Simulation summary

Ge3 P7 Se3(10-2) slab [P2_1, no. 4] | r²SCAN+rVV10 (remark: perhaps lowered by a distortion) | surface energy 0.38 J/m²
Be1 Mg1 Se2 [I-42d, no. 122] | HSE06 hybrid DFT | net magnetic moment 0.00 μB per atom
Cu4Se3S [P63/mmc], (0001) surface | r²SCAN+rVV10 | surface energy 0.59 J/m²
Au1 La2 Li1 O6 [P2_1/c, no. 14] | r2SCAN meta-GGA | calculated band gap 2.38 eV
Ge1 Mn2 O4 [Fd-3m, no. 227] | r²SCAN+U | net magnetic moment 0.00 μB per atom
LiMgTaO3 [Imm2] | r²SCAN+rVV10 | bulk modulus 185 GPa
Ga2 N4 Si1 Zn1(112) slab [I-4, no. 82] | r2SCAN meta-GGA (remark: may be polar) | surface energy 2.59 J/m²
Y3InTe6 [Cmc21], temperature: 900, bands: hse06, carriers: holes, doping: 19 | AMSET without the carriers' screening of phonons (r²SCAN's bands fitted to HSE06's, with spin-orbit coupling) | Seebeck coefficient with 10¹⁹ holes per cm³ at 900 K by AMSET 429 μV/K | peak power factor with holes at 900 K by AMSET 7.3 μW/(cm K²) | peak power factor with holes at 900 K by AMSET along the best axis 11.6 μW/(cm K²) | ratio of the best axis's peak power factor with holes at 900 K by AMSET to the worst axis's at that doping 2.6 | peak figure of merit with holes at 900 K for an assumed lattice 0.53
O5 W2 [C2/c, no. 15] | r²SCAN+U | formation energy -2.07 eV per atom [measured: O5 W2 (phase not stated): formation enthalpy = -337.9 kcal/mol (298 K)]
Sc2AlB6 [P6/mmm] | r2SCAN meta-GGA | density 3.55 g/cm³ | energy above competing phases 62 meV/atom | cohesive energy 6.05 eV/atom | states at Fermi level 0.23 per eV per atom
Cd1 Cu2 Ge1 S2 Se2 [C2, no. 5] | AMSET without the carriers' screening of phonons (r²SCAN's bands fitted to HSE06's, with spin-orbit coupling) | mobility of holes at 600 K by AMSET 31 cm²/(V s) | peak power factor with holes at 600 K by AMSET 28.1 μW/(cm K²) | Seebeck coefficient with 10¹⁹ holes per cm³ at 600 K by AMSET 431 μV/K | peak figure of merit with holes at 600 K for an assumed lattice 0.82 | mobility of holes at 600 K by AMSET along the second-best axis 30 cm²/(V s) | rate at which polar phonons scatter holes in the pure crystal at 600 K 79.7 per ps
kesterite Cu2ZnSiS4 [I-4, no. 82] | HSE06 hybrid DFT | net magnetic moment 0.00 μB per atom
As2 Cu4 Mg1 [R-3m, no. 166] | r²SCAN, from the Fermi surface | mean plasma frequency 3.78 eV
Ni3 O8 Zn2 [C2/m, no. 12] | Boltzmann equation in r²SCAN+U | share of the lattice thermal conductivity that is tunnelling between modes in r2SCAN+U at 300 K 2 % | ratio of the best direction's lattice thermal conductivity to the worst's at 300 K by the Boltzmann equation in r2SCAN+U 1.75 | lattice thermal conductivity in its worst direction at 300 K by the Boltzmann equation in r2SCAN+U 12.72 W/(m K) | mean width of the phonons, as a share of their frequency, in r2SCAN+U at 300 K 1.1 % | mean lattice thermal conductivity at 300 K by the Boltzmann equation in r2SCAN+U 17.47 W/(m K)
As1 B3 Se2 [P6_3mc, no. 186] | r²SCAN+rVV10 | density 4.78 g/cm³ | cohesive energy 4.71 eV/atom
SnSb2Te4 [R-3m] | HSE06 hybrid DFT (remark: without spin-orbit coupling) | calculated band gap 0.35 eV
Ag2 Se4 Si1 Sr1 [I222, no. 23], gap: own, wavelength: 248, period: 100, width: 30, height: 150 | Meep, on r²SCAN | wire-grid extinction ratio at 248 nm 36.6 dB | wire-grid transmittance at 248 nm 44 %
Cu1 F6 Ge1 [P-1, no. 2] | r²SCAN+U | bulk modulus 39 GPa
BaCa2MgCd5AsP5 [P3m1] | r2SCAN meta-GGA | net magnetic moment 0.00 μB per atom
KTl6In7S14 [R-3], temperature: 600, bands: hse06, carriers: electrons, doping: 19 | derived from AMSET without the carriers' screening of phonons (r²SCAN's bands fitted to HSE06's, with spin-orbit coupling), and from the phonons' Boltzmann equation (r²SCAN) | peak figure of merit with electrons at 600 K for the lattice scaled from 300 K 1.03
Hf1 Mo1 S2 Te2 [P3m1, no. 156] | r2SCAN meta-GGA | bulk modulus 26 GPa
Ga6 Rh1 [Ccce, no. 68] | r2SCAN meta-GGA | density 7.40 g/cm³ | energy above competing phases 42 meV/atom | cohesive energy 3.44 eV/atom | states at Fermi level 0.29 per eV per atom
ordered HfTe0.75Se1.25 [Pm, no. 6] | r²SCAN's bands fitted to HSE06's (with spin-orbit coupling) | band gap of the bands used, in HSE06 with spin-orbit coupling, negative for an overlap 0.27 eV
BaAu2Ga2 [I4/mmm], (103) surface | r²SCAN+rVV10 | work function 3.53 eV
Se2 Sn1 [Fd-3m, no. 227], temperature: 300 | Boltzmann equation in PET-MAD, on a structure that the potential relaxed and DFT didn't | share of the lattice thermal conductivity that is tunnelling between modes at 300 K by the Boltzmann equation in a learned potential 7.00 % | share of the heat-carrying phonons' scattering that is by four-phonon collisions at 300 K by the Boltzmann equation in a learned potential 4.0 % | free path beyond which half of the heat is carried at 300 K by the Boltzmann equation in a learned potential 54.8 nm | lattice thermal conductivity along a at 300 K by the Boltzmann equation in a learned potential 3.59 W/(m K) | lattice thermal conductivity along b at 300 K by the Boltzmann equation in a learned potential 3.59 W/(m K) | lattice thermal conductivity along c at 300 K by the Boltzmann equation in a learned potential 3.59 W/(m K) [measured: Se2 Sn1 (P-3m1): thermal conductivity = 6.9 W/(m K) (single crystal, in the basal plane, 300 K, laser flash), thermal conductivity = 0.9 W/(m K) (single crystal, along c, 300 K, laser flash)]
Cu2 Ge1 Hg1 S3 Se1 [Cm, no. 8] | r2SCAN meta-GGA | density 5.78 g/cm³ | energy above competing phases 25 meV/atom | cohesive energy 3.29 eV/atom
Ba1 C1 [C2/m, no. 12] | anisotropic Eliashberg theory in r²SCAN | superconducting temperature by anisotropic Eliashberg theory in r2SCAN 0.0 K
MgAl4Te7 [C2], (101) surface | r2SCAN meta-GGA | ionization potential 5.85 eV
O6 Ta1 Ti1 V1 [I4_1md, no. 109] | r²SCAN+U | bulk modulus 231 GPa
NF3 [P63mc] | the Bethe-Salpeter equation for an X-ray absorption spectrum (on r²SCAN's bands) | cross-section at the first peak of the F K edge by the Bethe-Salpeter equation 4.81 Mb
Pt1 Zn4(201) slab [P2_13, no. 198] | r2SCAN meta-GGA | surface energy 1.10 J/m²
Mg2 Rh3 Si1 [R-3m, no. 166] | r2SCAN meta-GGA | density 7.00 g/cm³ | energy above competing phases 166 meV/atom | cohesive energy 4.67 eV/atom | states at Fermi level 0.60 per eV per atom